First-principles data

[PBE] alpha-diplatinum silicide, at 2.5 GPa: a-axis length = 3.953 Å, unit cell dimension c = 5.978 Å, mass per unit volume = 14.87 g cm⁻³, average nearest-neighbor distance ⟨dNN⟩ = 2.478 Å, shortest Pt–neighbor distance in the first coordination shell = 2.478 Å, longest Pt bond length in the first coordination shell = 2.989 Å [observed: Pt2Si (I4/mmm) at ambient pressure: density = 16.268 g/cm³ (X-ray); Pt2Si (I4/mmm) at ambient pressure: a = 3.948, c = 5.963 Å (diffraction)]
[HSE06@PBE] M'-YTaO4 (P2/c): calculated direct gap Eg,dir = 6.310 eV [observed: YTaO4 (C2/c): optical gap = 5.0 eV (single crystal, absorption edge from Tauc plots of polarized transmittance)]
[rev-vdW-DF2] tetragonal ordered Hf₀.₅Zr₀.₅S₂ (I-4m2): lowest optical phonon frequency at Γ (imaginary shown as negative) = 44.41 cm^-1
[PBE] Pb3Si4C5Ge2 (Cm), on the lattice of Sn3Si4C5Ge2: D(E) averaged from about 0.4 eV below to about 0.4 eV above EF = 0.259 states/eV per atom
[PBEsol] trigonal Al₃P₂As (P3m1): average volume per atom = 21 Å³/atom
[PBEsol] wurtzite cadmium sulphide, -1.2% biaxial strain in the (11-20) plane (remark: doubtful): static dielectric constant = 9 [observed: unstrained CdS (wurtzite, P63mc): static permittivity = 8.7 (298 K, clamped)]
[PET-MAD-S 1.6 (machine-learned potential)] germanium carbide (GeC), two-dimensional (2D) nanosheet, +1.6% uniaxial strain along a shortest lattice vector (remark: without LO-TO splitting): ω_max(Γ) = 831 cm^-1
[MACE-MPA-0+D3(BJ) (machine-learned potential)] rhombohedral Zr₅SiN₈ (R-3m) (remark: without LO-TO splitting): ω_max(Γ) = 671 cm^-1
[PBEsol] HfC (P63mc): lowest optical phonon frequency at Γ (imaginary shown as negative) = 72.51 cm^-1
[PBE] niobium disulphide (NbS₂), two-dimensional (2D) nanosheet, on the lattice of MoS2: average nearest-neighbor distance ⟨dNN⟩ = 2.459 Å, thickness excluding van der Waals radii = 3.199 Å, ⟨dNN⟩ (Nb site, 8-fold coordination) = 2.643 Å
[PBE+D3(BJ)] trigonal SnTiSe₄ (P3m1), +2.25% uniaxial strain along [0001]: a-axis length = 3.669 Å, unit cell dimension c = 12.32 Å, mass per unit volume = 5.578 g cm⁻³, average nearest-neighbor distance ⟨dNN⟩ = 2.637 Å, shortest Ti–neighbor distance in the first coordination shell = 2.585 Å, longest Ti bond length in the first coordination shell = 2.592 Å
[PBE] monoclinic Pb₃Si₃N₈ (Pm): average volume per atom = 14 Å³/atom
[PBEsol] BaPbZr2O6 (Amm2), +4.5% biaxial strain in the (001) plane, other dimensions held: average nearest-neighbor distance ⟨dNN⟩ = 2.198 Å, shortest Zr–neighbor distance in the first coordination shell = 2.071 Å, longest Zr bond length in the first coordination shell = 2.224 Å
[GFN1-xTB (tight binding)] trigonal Ge₂SiC (P3m1), at 0.5 GPa: D(E) averaged from about 0.2 eV below to about 0.2 eV above EF = 0.451 states/eV per atom, average vF = 5.262 10⁵ m/s
[PBEsol] orthorhombic ordered Mg₀.₇₅Zn₀.₂₅O (Pmm2), -0.75% biaxial strain in the (010) plane: a-axis length = 3.465 Å, b = 4.255 Å, unit cell dimension c = 5.979 Å, mass per unit volume = 3.810 g cm⁻³, average nearest-neighbor distance ⟨dNN⟩ = 1.992 Å, shortest O–neighbor distance in the first coordination shell = 1.985 Å
[PBEsol] rhombohedral indium(III) fluoride (InF₃) (R-3c): lowest optical phonon frequency at Γ (imaginary shown as negative) = 109.8 cm^-1, average high-frequency dielectric constant = 2.344, long-wavelength refractive index n∞ averaged over polarisation directions = 1.531, refractive index difference ne − no = 0.017 [observed: refractive index = 1.453 (at 589 nm, only one index listed)]
[PBEsol] rhombohedral TiAl₂SrO₆ (R32), at 7.5 GPa: average volume per atom = 10 Å³/atom
[PBEsol] rhombohedral FeCo (R-3m), +1.5% uniaxial strain along [0001]: average volume per atom = 11 Å³/atom [observed: unstrained FeCo (Pm-3m): volume = 11.66 Å³/atom (diffraction)]
[r2SCAN] trigonal ordered Sn₀.₂₅Si₀.₇₅ (P3m1), +2.4% uniaxial strain along [1-100]: average volume per atom = 24 Å³/atom
[PET-OMAD-S (machine-learned potential)] PbCdSSe (P-6m2) (remark: doubtful: it includes the strain energy of another functional's geometry): E_f = -0.3 eV/atom
[rev-vdW-DF2] monoclinic SnTiTe₄ (P2/m): D(E) averaged from about 0.2 eV below to about 0.2 eV above EF = 0.559 states/eV per atom
[PBE] L12 Ni₃Fe (Pm-3m), +0.5% uniaxial strain along [111]: average volume per atom = 11 Å³/atom [observed: unstrained Ni3Fe (Pm-3m): volume = 11.14 Å³/atom (diffraction)]
[MACE-MPA-0 (machine-learned potential)] ZrSnS4 (I-4) (remark: doubtful: it relaxed to a cell whose proportions differ from the given one's by over 8%; without LO-TO splitting): ω_max(Γ) = 357 cm^-1
[PBE0@PBE] α-cadmium sulphate: calculated direct gap Eg,dir = 6.286 eV